At the PBE level, CoZnO₂ (P3m1) (ferromagnetic (0001) planes stacked antiferromagnetically) shows a largest local magnetic moment (spin contribution) of 2.424 Bohr magnetons.

At the PBE+U level, K₄MoPtF₁₂ (R3̄m) shows a largest local magnetic moment (spin contribution) of 1.099 Bohr magnetons.

At the PBE+U level, MgLa₂VO₆ (R3̄) shows a largest local magnetic moment (spin contribution) of 0.980 Bohr magnetons.

According to PBEsol, Cu2ScAl3O8 (R-3m) has a largest local magnetic moment (spin contribution) of 0.611 Bohr magnetons.

At the WC level, cubic CsMnF3 (Pm-3m) shows a largest local magnetic moment (spin contribution) of 4.317 Bohr magnetons. Measurements on CsMnF3 (Pm-3m) find an ordered moment of 4.77 μB (for Mn, 10 K, neutron powder diffraction).

At the PBE level, ZnNiO₂ (R3̄m) shows a largest local magnetic moment (spin contribution) of 1.569 Bohr magnetons.

According to PBEsol, ramsdellite MnO2 (Pnma) has a largest local magnetic moment (spin contribution) of 2.530 Bohr magnetons. In experiments on MnO2 (P42/mnm), the ordered moment is 2.34 μB (for Mn).

At the LDA level, GeCr₂SiSe₆ (R3) shows a largest local magnetic moment (spin contribution) of 3.274 Bohr magnetons.

At the PBE level, a 2D sheet of CoCl₂ (uniaxial strain of +1.5% parallel to the shortest primitive vector, no Poisson relaxation) shows a largest local magnetic moment (spin contribution) of 2.510 Bohr magnetons.

According to PBE+U, Cu₂FeMo₂O₈ (P1̄) has a largest local magnetic moment (spin contribution) of 3.730 Bohr magnetons.

According to PBE+U, K₂MnF₅ (C2/m) has a largest local magnetic moment (spin contribution) of 3.830 Bohr magnetons.

According to PBE+U, Ca6RhCr3O12 (R-3) has a largest local magnetic moment (spin contribution) of 2.930 Bohr magnetons.

According to PBE, ScFe₄Ni₅Al₂ (P4/mmm) has a largest local magnetic moment (spin contribution) of 2.430 Bohr magnetons.

At the PBE level, MnSe (I4̄m2) shows a largest local magnetic moment (spin contribution) of 4.018 Bohr magnetons.

At the r²SCAN+rVV10 level, MnS (Cmc2₁) (+1% [001] uniaxial strain) shows a largest local magnetic moment (spin contribution) of 4.162 Bohr magnetons. When unstrained MnS (α, Fm-3m) is measured, the ordered moment is 5 μB (for Mn, 4.2 K).

According to HSE06, MnNiP₂S₆ (C2) (under biaxial strain of +2.4% in the (001) plane) has a largest local magnetic moment (spin contribution) of 4.455 Bohr magnetons.

According to PBEsol, CeB₆ (Pm3̄m) has a largest local magnetic moment (spin contribution) of 0.487 Bohr magnetons. Experiment gives it an ordered moment of 0.7 μB (CaB6 type, for Ce, 1.3 K).

According to PBE, Li₈CoO₆ (P6₃cm) has a largest local magnetic moment (spin contribution) of 0.705 Bohr magnetons.

According to r²SCAN, VWO₅ (Pnma) has a largest local magnetic moment (spin contribution) of 0.700 Bohr magnetons.

According to PBEsol, FeCo₃Ni₂ (P3m1) has a largest local magnetic moment (spin contribution) of 2.314 Bohr magnetons.

According to PBE+U, NaPtCoF6 (P42nm) has a largest local magnetic moment (spin contribution) of 2.760 Bohr magnetons.

According to PBE+U, Cu2CoCrO4 (C2/m) has a largest local magnetic moment (spin contribution) of 2.970 Bohr magnetons.

At the r²SCAN level, LaMn₄Co₃O₁₂ (Im3̄) shows a largest local magnetic moment (spin contribution) of 3.480 Bohr magnetons.

According to LAK, La₃Re₂O₁₀ (C2/m) (under biaxial strain of -1.5% in the (001) plane) has a largest local magnetic moment (spin contribution) of 0.351 Bohr magnetons.

According to PBE+U, Ba₂La₂Ni₄O₁₁ (Cmmm) has a largest local magnetic moment (spin contribution) of 1.490 Bohr magnetons.

At the mBJ level, MnI2 (C2/m) (+2.4% uniaxial strain along [010]) shows a largest local magnetic moment (spin contribution) of 4.445 Bohr magnetons. Experimentally, unstrained MnI2 (CdI2 type, P-3m1) has an ordered moment of 4.6 μB (for Mn, helimagnetic phase).

According to PBE+U, Eu₂Rh₃Zn₂Al₇ (Cmcm) has a largest local magnetic moment (spin contribution) of 6.700 Bohr magnetons.

At the PBEsol level, C14 ZrMn2 (P63/mmc) (remark: doubtful) shows a largest local magnetic moment (spin contribution) of 0.864 Bohr magnetons.

According to r²SCAN, CrI₂O₇ (Cmcm) has a largest local magnetic moment (spin contribution) of 2.220 Bohr magnetons.

At the LDA level, PrZnSbO (P4/nmm) shows a largest local magnetic moment (spin contribution) of 1.905 Bohr magnetons.

At the PBEsol level, SrV₂P₄O₁₄ (P1̄) (+1.5% axial strain along [010] at fixed cross-section) shows a largest local magnetic moment (spin contribution) of 1.862 Bohr magnetons, an E_strain of 1.078 meV/atom and a σ_uniaxial (tensile > 0) of 2.409 GPa.

At the PBE+U level, Rb₆Cr₂O₇ (P2₁/c) shows a largest local magnetic moment (spin contribution) of 1.940 Bohr magnetons.